Calculations on wurtzite MgSe [P63mc] with DFT-LDA yield an energy relative to zinc blende of -5.32 meV atom⁻¹. Calculations on B1 Co2 [I4/mcm, No. 140] with MACE-MPA-0 (machine-learned potential) yield a formation energy per atom of -0.3 eV per atom. Calculations on KRbGa2F6 [P1] with PET-MAD-S 1.6 (machine-learned potential) yield a V/N of 18 A^3/atom. With r2SCAN-L, we obtain for Cr1 F6 Ge1 [R3̄, No. 148] (remark: doubtful: it includes the strain energy of another functional's geometry) a formation energy per atom of -2.5 eV per atom. Calculations on Cl1 Fe1 Li1 O6 [P312, No. 149] with HSE yield a net magnetization of 0.2 μB per atom. Calculations on Al1 O4 Sc1 Zn1 [R3m, No. 160] with r²SCAN (remark: without LO-TO splitting) yield a highest-frequency Γ mode without LO–TO splitting of 710 cm-1. With r²SCAN, we obtain for Au1 La1 O2 [R3̄m, No. 166] a lowest optical phonon frequency at Γ (imaginary shown as negative) of 82.32 cm-1, an average ε_∞ of 4.750, a mean long-wavelength refractive index of 2.179 and a double refraction (n_e − n_o) of -0.020. Calculations on Au2 Bi1 In1 [Pm, No. 6] (pressure: 2 GPa) with MACE-MPA-0 (machine-learned potential) (remark: doubtful: it relaxed to a cell whose proportions differ from the given one's by over 8%; without LO-TO splitting) yield a highest-frequency Γ mode without LO–TO splitting of 116 cm-1. Calculations on B2 AuMg [Pm3̄m, No. 221] with RPA@r2SCAN (remark: doubtful: it includes the strain energy of another functional's geometry) yield a formation energy per atom of -0.6 eV per atom. Calculations on SrAgSi [P63/mmc] with PET-OMat-S (machine-learned potential) yield a formation energy per atom of -0.3 eV per atom. With SOGGA11-X, we obtain for Hg1 Te2 Zn1 [P4̄m2, No. 115] (-3% (001) biaxial strain) a theoretical E_g^dir of 2.523 eV. Calculations on Ca8 Ge1 P2 Sn1 [I4/mmm, No. 139] with PET-OMat-S (machine-learned potential) yield a V/N of 30 A^3/atom. Calculations on K2Li2PtO4 [C2/m] with GGA-PBEsol yield a formation energy per atom of -1.4 eV per atom. Calculations on Ag2 As2 La1 Sr1 [P3̄m1, No. 164] with r²SCAN yield a theoretical electronic band gap of 0.0 eV. Calculations on CuAl2-type Ta₂Ni [I4/mcm, No. 140] (+3% (001) biaxial strain) with HSE yield a lowest optical phonon frequency at Γ (imaginary shown as negative) of 49.65 cm-1. With r2SCAN+rVV10, we obtain for Ag1 In3 Ni2 [Cmmm, No. 65] a density of states within about 0.2 eV of the Fermi energy of 0.478 states/eV per atom. With GGA-PBEsol, we obtain for Ge2 Mg2 P3 Sb1 [C2, No. 5] a V/N of 24 A^3/atom. With GFN1-xTB (tight binding), we obtain for Ge7Si9 [P3m1] a V/N of 23 A^3/atom. Calculations on Ni1 Ta1 [P4/nmm, No. 129] (-0.75% (001) biaxial strain) with EAM (force field) yield a lowest optical phonon frequency at Γ (imaginary shown as negative) of 108.6 cm-1. With HSE, we obtain for Ba1 Cu1 Sn3 [I4mm, No. 107] a formation energy per atom of -0.4 eV per atom. With PET-OMAD-S (machine-learned potential), we obtain for K1 Mg1 Sb1 [P4/nmm, No. 129] an elastic modulus C44 of 11.44 GPa, a Poisson's ratio (Voigt–Reuss–Hill average) of 0.240, a polycrystalline longitudinal sound velocity of 3.583 km s⁻¹, a v_t (polycrystal) of 2.097 km s⁻¹ and a Debye characteristic temperature from elastic data of 220.2 K. Calculations on As1 Mg1 P1 Si1 [I2₁2₁2₁, No. 24] with GGA-PBEsol yield a v_t (polycrystal) of 3.129 km s⁻¹ and a Debye characteristic temperature from elastic data of 372.2 K. Calculations on K1 Li1 Na1 Sb1 [R3m, No. 160] with PBEsol+D3(BJ) yield a theoretical electronic band gap of 0.2 eV. With HSE06+D3, we obtain for ZrSnBr8 [P2] (remark: without LO-TO splitting) a highest-frequency Γ mode without LO–TO splitting of 287 cm-1. Calculations on Si2 Sn1 [I4̄m2, No. 119] (pressure: 6 GPa) with PET-OMAD-S (machine-learned potential) yield a mean κ_lat (T = 300 K) of 17.68 W/(m·K), a lattice thermal conductivity κ_⊥ (normal to c) at 300 K of 21.03 W/(m·K) and an average lattice thermal conductivity of the isotopically pure crystal at 300 K of 18.94 W/(m·K). With GGA-PBEsol, we obtain for Sr3Ag2Mg2P4 [P-3m1] (-2% biaxial strain in the (10-10) plane) a strain energy per atom of 7.181 meV atom⁻¹ and a mean biaxial stress (tension positive) of -2.619 GPa. Calculations on SrZrSeO6 [P312] with r²SCAN yield a V/N of 14 A^3/atom. Calculations on Cs1 P3 Zn4 [P4/mmm, No. 123] with PBEsol+D3(BJ) yield a V/N of 20 A^3/atom. As measured, it has a volume of 21.56 Å³/atom (200 K, diffraction). Calculations on Al3 Ni1 Pt1 Zn1 Zr3 [P6̄, No. 174] with MACE-MPA-0 (machine-learned potential) yield a G_VRH of 51.95 GPa, a Young's modulus (Voigt–Reuss–Hill average) of 137.0 GPa, an elastic modulus C11 of 180.6 GPa, an elastic modulus C12 of 82.14 GPa, an elastic modulus C13 of 109.8 GPa and an elastic modulus C33 of 168.2 GPa. Calculations on Hf1 Mg6 O8 [Fm3̄m, No. 225] with HSE yield a m_e* of 0.37 m_0. With GGA-PBEsol, we obtain for Al2 As3 Ga1 [Cmc2₁, No. 36] a lowest optical phonon frequency at Γ (imaginary shown as negative) of 57.26 cm-1. With SCAN+rVV10, we obtain for Hf2ZrSeTe5 [P3m1] (at 2 GPa) a theoretical electronic band gap of 0.0 eV.